Calculated properties

CsAu₂F₇ in C2/c by HSE06 -> calculated lowest direct bandgap 4.05 eV, calculated E_g^SOC 3.91 eV, calculated direct gap E_g,dir with spin-orbit coupling included 3.94 eV
MgAs₄ in P2₁/c by r2SCAN -> calculated lowest direct bandgap 0.58 eV
CaAu₂(SO₄)₄ in C2/m by HSE06 -> calculated lowest direct bandgap 3.65 eV, calculated E_g^SOC 3.70 eV, calculated direct gap E_g,dir with spin-orbit coupling included 3.73 eV
MgNi2O4 in Cm by HSE06 -> calculated lowest direct bandgap 1.61 eV
BiMgIrO6 in P-31c by HSE06 -> calculated lowest direct bandgap 0.88 eV
Sr₆CdHf(BO₃)₆ in R3̄ by HSE06 -> calculated lowest direct bandgap 6.10 eV, calculated E_g^SOC 6.01 eV, calculated direct gap E_g,dir with spin-orbit coupling included 6.10 eV
Cs₄Ag₆S₅ in P31m by HSE06 -> calculated lowest direct bandgap 3.43 eV, calculated E_g^SOC 3.13 eV
MgWO₄ in P2/c by GW (G0W0@r2SCAN) -> calculated lowest direct bandgap 5.30 eV, spectral weight of the quasiparticle peak at the VBM 0.75, quasiparticle renormalization factor Z at the CBM 0.80, calculated E_g^SOC 4.99 eV, calculated direct gap E_g,dir with spin-orbit coupling included 5.29 eV [observed: band gap 4.06 eV (wolframite, direct, optical absorption), optical gap 4.17 eV (at an unstated temperature, by ultraviolet–visible spectroscopy, on a sample made by solid-state reaction)]
ordered Mg₀.₇₅Cd₀.₂₅O in Pmmm by HSE06 -> calculated lowest direct bandgap 4.39 eV, calculated E_g^SOC 3.44 eV
C₁₂H₁₄N₂O₆P₂Zn in P1̄ by HSE06 -> calculated lowest direct bandgap 4.05 eV, calculated E_g^SOC 4.03 eV
RaMn(SO₄)₂ in C2/m by HSE06 -> calculated lowest direct bandgap 5.86 eV, calculated E_g^SOC 5.69 eV
Tl₂PbBr₂F₂ in I4/mmm by r2SCAN+rVV10 -> calculated lowest direct bandgap 3.19 eV, calculated E_g^SOC 2.50 eV